Simulation summary

Compound; Symmetry; System; Theory; Remark; Result; experiment
sulphur; P2_1/c, No. 14; -3.6% biaxial strain in the (100) plane; r2SCAN+D3(BJ); -; computed lowest direct band-gap energy E_dir 2.534 eV; -
Au5Sn; R32, No. 155; -; mTASK; -; electronic density of states near the Fermi level (within about 0.2 eV) 0.248 states/eV per atom; -
CoAl2; I4/mmm, No. 139; -; DFT-LDA; -; computed bandgap 0.00 eV; -
VRhCoNi; Pmmm; -; DFT (PBEsol); -; μ_orb of the most magnetic element 0.034 μ_B; -
CrGaB2O6; R-3, No. 148; +2.25% uniaxial strain along [0001], other dimensions held; AK13; -; magnetic moment 0.30 Bohr magnetons per atom; -
Li2CaAsP; Cm, No. 8; -; DFT (r2SCAN); -; atomic volume 18.0 Å³/atom; -
NbRu2Zn; Fm-3m; -; PET-OMat-S (machine-learned potential); -; bulk elastic modulus 204 GPa; -
BaTl2Se2O8; R-3m, No. 166; -; DFT (PBEsol); -; bulk elastic modulus 37 GPa; -
KLaIn2Cl6; R3, No. 146; -; DFT (r2SCAN); -; E_form -1.90 eV/atom; -
TiFeN; P4/nmm; spins parallel; DFT (PBEsol); -; "cell parameter a 2.931 Å; lattice constant c 7.008 Å; crystallographic density Dx 6.494 g cm⁻³; average nearest-neighbour interatomic distance 1.976 Å"; -
double perovskite MgLa2GeO6; -; -; DFT (r2SCAN); -; CBM effective mass 1.78 m_0; -
CoRu5Sn6; C2/m, No. 12; -2.4% biaxial strain in the (001) plane; DFT-LDA; -; "electronic density of states near the Fermi level (within about 0.4 eV) 1.025 states/eV per atom; spin polarization ratio near the Fermi energy -17.04 %; largest local magnetic moment (spin contribution) 0.958 μ_B"; -
SiNH6F; R3m, No. 160; at 2 GPa; B3PW91; -; "strong-absorption edge at α = 10 × 10⁴ cm⁻¹ 8.493 eV; reflectance R at λ = 589 nm 4.681 %; index of refraction at 589 nm 1.552; extinction coefficient k at 589 nm 0.000; index of refraction at 193 nm 1.717; extinction coefficient k at 193 nm 0.000"; -
C18H12F4; P-1, No. 2; +1% uniaxial strain along [010]; HSE06+D3; -; computed bandgap 2.31 eV; -
La5AgS8; I-4; -; SevenNet-l3i5 (machine-learned potential); -; atomic volume 23.7 Å³/atom; -
SrPtSn2Ge; I4mm, No. 107; on the lattice of SrNiSn2Ge; DFT (PBEsol); -; "elastic stiffness c33 153.8 GPa; elastic stiffness c44 37.14 GPa; Voigt-Reuss-Hill Poisson ratio ν_VRH 0.351; polycrystalline longitudinal sound velocity 4.137 km s⁻¹; transverse sound velocity vt of the polycrystalline aggregate 1.983 km s⁻¹; Debye temperature (elastic) 236.6 K"; -
zirconium ditelluride; P6_3mc, No. 186; -; HSE06+D3(BJ); doubtful: it includes the strain energy of another functional's geometry; E_form -1.00 eV/atom; ZrTe2 (P-3m1): formation enthalpy = -294.1 kJ/mol, or -1.016 eV/atom (powder, 298.15 K, fluorine combustion calorimetry)
FeAl; Pm-3m; -; AM05; -; magnetic moment 0.33 Bohr magnetons per atom; -
layered lithium chromium oxide; R-3m, No. 166; -0.8% uniaxial strain along [0001]; rigid-ion Morse (force field); not the ground state; wavenumber of the lowest-lying optical phonon at the Brillouin zone centre (negative if imaginary) 272.8 1/cm; -
Hf2Pd3Si4; P-3m1, No. 164; -; DFT (PBEsol); -; electronic density of states near the Fermi level (within about 0.2 eV) 0.441 states/eV per atom; -
Fe6CoMn2Ni3; P4mm, No. 99; -; DFT (PBEsol); doubtful; "cell parameter a 2.456 Å; lattice constant c 21.11 Å; crystallographic density Dx 8.868 g cm⁻³; average nearest-neighbour interatomic distance 2.452 Å"; -
Ba3SrTa2O9; P-3m1, No. 164; -; DFT (PBEsol); -; bulk elastic modulus 100 GPa; -
ZrTiAs2Se2; C2/m; -; DFT (PBEsol); -; E_form -1.05 eV/atom; -
C7H4Br2O; P2_1/m, No. 11; -; RS-DDH; -; computed lowest direct band-gap energy E_dir 3.953 eV; -
chalcopyrite CuGaS2; I-42d; -; MN12-SX; -; CBM effective mass 0.20 m_0; electron mass = 0.13 m_e (phase-shift-difference)
LaPd6As; P4/mmm, No. 123; -; DFT (r2SCAN); -; "crystallographic density Dx 10.45 g cm⁻³; average nearest-neighbour interatomic distance 2.775 Å; cell parameter a 4.179 Å; lattice constant c 7.758 Å; average of the 12 shortest interatomic distances from the As site 2.795 Å"; -
Ba2DyBiO6; Fm-3m, No. 225; at 8 GPa; DFT (PBEsol); doubtful: the average over energy may be far from the value at the Fermi level itself, and can even change the other way; electronic density of states near the Fermi level (within about 0.2 eV) 0.355 states/eV per atom; -
Pd4AuIn; C2/m; +1.6% biaxial strain in the (001) plane, other dimensions held; PET-OMAD-S (machine-learned potential); -; "total energy per atom referenced to zero strain 8.685 meV per atom; direction-averaged in-plane stress σip (positive for tension) 5.393 GPa"; -
RePd2Co; I4/mmm; -; PBEsol+DMFT; -; "largest long-lived d-shell local moment in the paramagnetic state 0.330 μ_B; highest instantaneous on-site magnetic moment of the d electrons 1.525 μ_B; QP mass enhancement 1.310"; -
L10 NiFe; P4/mmm; +3% uniaxial strain along [100]; DFT (r2SCAN); not the ground state; magnetic moment 0.05 Bohr magnetons per atom; unstrained Fe0.5Ni0.5 (alloy, Fm-3m): saturation moment per atom = 1.69 μB (experimental value quoted from Swartzendruber et al.)
TiCrIrZn; F-43m, No. 216; spins up-up-down-down; DFT (PBEsol); -; computed bandgap 0.00 eV; -
Al5Sc3; Cmmm, No. 65; -; hybrid DFT (HSE06); -; computed bandgap 0.00 eV; -